Computed values

Crystal & Symmetry & Case & Functional & Calculated band gap [eV] & measured \\
\hline
ZnCo2O4 & Fd-3m & - & PBEsol & 0.68 & ZnCo2O4 (Fd-3m): optical gap 2.26 eV (film, optical transmission) \\
CsGdHgSe3 & Cmcm & on the r2SCAN+rVV10 structure & HSE06 & 2.36 & band gap 2.54 eV (orthorhombic, single crystal, (010) face) \\
cadmium silicon phosphide chalcopyrite & - & - & PBE+D3 & 1.32 & band gap 2.2 eV (chalcopyrite, 0 K) \\
RbPb$_{2}$Br$_{5}$ & I4/mcm, #140 & at the r2SCAN+rVV10 geometry & r2SCANh & 3.93 & optical gap 3.51 eV (tetragonal layered, powder, optical absorption spectroscopy) \\
Magnéli phase tetratitanium heptoxide & - & lattice parameters and atomic positions from r2SCAN+U & HISS & 2.11 & Ti4O7 (phase not stated): optical gap 0.25 eV (low-temperature phase, approximate, optical absorption onset) \\
orthorhombic germanium selenide & - & at the r2SCAN+rVV10 geometry & PBE0 & 2.00 & band gap 1.13 eV (single crystal, room-temperature absorption) \\
Na$_{2}$In$_{2}$GeS$_{6}$ & Cc, #9 & at the r2SCAN+rVV10 geometry & HSE06 & 3.39 & band gap 3.17 eV (powder, 298 K, UV-vis diffuse reflectance) \\
BaGa4Se7 & Pc & - & revPBE & 1.51 & band gap 2.64 eV \\